{"formula": "La2Rh6BC", "sg": "Fm-3m", "xc": "HISS", "computed electronic band gap [eV]": 0.00}
{"formula": "Zr2ScFe3Pt6", "sg": "C2/m", "xc": "PBEsol+DMFT", "computed electronic band gap [eV]": 0.00}
{"formula": "Sr2AuAs", "sg": "R3m", "xc": "HSE06 hybrid DFT", "computed electronic band gap [eV]": 0.76}
{"formula": "Al4NP2As", "sg": "P-4m2", "case": "on the lattice of Ga4NP2As", "xc": "MGGAC", "computed electronic band gap [eV]": 1.75}
{"formula": "CeHI2", "sg": "P63/mmc", "xc": "r2SCAN+D3(BJ)", "computed electronic band gap [eV]": 0.25}
{"formula": "Rb2MnI5Br", "sg": "I4mm", "xc": "HSE06 hybrid DFT", "computed electronic band gap [eV]": 0.00}
{"formula": "Ca2Ag", "sg": "I4/mmm", "xc": "HSE06 hybrid DFT", "computed electronic band gap [eV]": 0.00}
{"formula": "Ta3NbAsSb3", "sg": "Cm", "xc": "DFT-LDA", "computed electronic band gap [eV]": 0.00}
{"formula": "double perovskite Ba2YSbO6", "sg": "Fm-3m", "xc": "HSE06 hybrid DFT", "computed electronic band gap [eV]": 5.68}
{"formula": "Y6WO12", "sg": "R-3", "xc": "DD-RSH-CAM", "computed electronic band gap [eV]": 6.00}
{"formula": "PdSnSe2", "sg": "R-3m", "xc": "HSE06 hybrid DFT", "computed electronic band gap [eV]": 0.00}
{"formula": "Zn2HgSeTe2", "sg": "Cm", "xc": "HSE06 hybrid DFT", "computed electronic band gap [eV]": 1.10}
{"formula": "Ga6P2As3Sb", "sg": "P-4m2", "case": "+3% biaxial strain in the (001) plane, other dimensions held", "xc": "DFT-LDA", "computed electronic band gap [eV]": 0.00}
{"formula": "ordered Mg0.25Hg0.75O", "sg": "P-43m", "xc": "HISS", "remark": "doubtful", "computed electronic band gap [eV]": 0.81}
{"formula": "WTa2S5Te", "sg": "Cm", "xc": "HSE06+D3(BJ)", "remark": "doubtful", "computed electronic band gap [eV]": 0.20}
{"formula": "HfVSe2Te2", "sg": "P-6m2", "xc": "BEEF-vdW", "computed electronic band gap [eV]": 0.00}
{"formula": "SrCrF6", "sg": "P312", "xc": "HISS", "computed electronic band gap [eV]": 4.59}
{"formula": "Fr2MnI2Cl4", "sg": "I4/mmm", "case": "-0.5% biaxial strain in the (001) plane", "xc": "HSEsol", "computed electronic band gap [eV]": 0.82}
{"formula": "CdZn2Se2S", "sg": "Cc", "xc": "GW (G0W0@PBEsol)", "computed electronic band gap [eV]": 1.97}
{"formula": "Sn5Ge2Pb3", "sg": "Imm2", "xc": "r2SCAN meta-GGA", "computed electronic band gap [eV]": 0.00}
{"formula": "LaRh2Si2N", "sg": "I4/mmm", "case": "+3% biaxial strain in the (100) plane", "xc": "HSE06 hybrid DFT", "computed electronic band gap [eV]": 0.00}
{"formula": "ordered AlP0.5As0.5", "sg": "P-4m2", "case": "+2.4% uniaxial strain along [001]", "xc": "AM05", "computed electronic band gap [eV]": 1.09}
{"formula": "Ag2TeI4", "sg": "I4/m", "xc": "r2SCAN+D3(BJ)-ATM", "computed electronic band gap [eV]": 1.75}
{"formula": "orthorhombic OsB2", "sg": "Pmmn", "case": "at 1.5 GPa", "xc": "HSE06 hybrid DFT", "computed electronic band gap [eV]": 0.00, "experiment": "OsB2 (orthorhombic, Pmmn) at ambient pressure: band gap 0 eV (metallic, no gap)"}
{"formula": "FrRb2I2Br", "sg": "Cm", "xc": "DD-RSH-CAM+SOC", "computed electronic band gap [eV]": 6.10}
{"formula": "VPd2Ni", "sg": "P4/mmm", "case": "on the lattice of VPd2Au", "xc": "HSE06 hybrid DFT", "computed electronic band gap [eV]": 0.00}
{"formula": "Ba4Pd4TeSe3", "sg": "Imm2", "xc": "r2SCAN meta-GGA", "computed electronic band gap [eV]": 0.00}
{"formula": "MoCu2", "sg": "R-3m", "xc": "HSE06 hybrid DFT", "computed electronic band gap [eV]": 0.00}
{"formula": "Zr5AlC2", "sg": "P-6m2", "xc": "WC", "computed electronic band gap [eV]": 0.00}
{"formula": "NaScCdF6", "sg": "P3", "xc": "MGGAC", "computed electronic band gap [eV]": 6.41}
{"formula": "CrF6", "sg": "R-3", "case": "at 4 GPa", "xc": "rVV10", "computed electronic band gap [eV]": 1.71}
{"formula": "ordered Mg0.5Zn0.5Te", "sg": "P-4m2", "xc": "HISS", "computed electronic band gap [eV]": 2.99}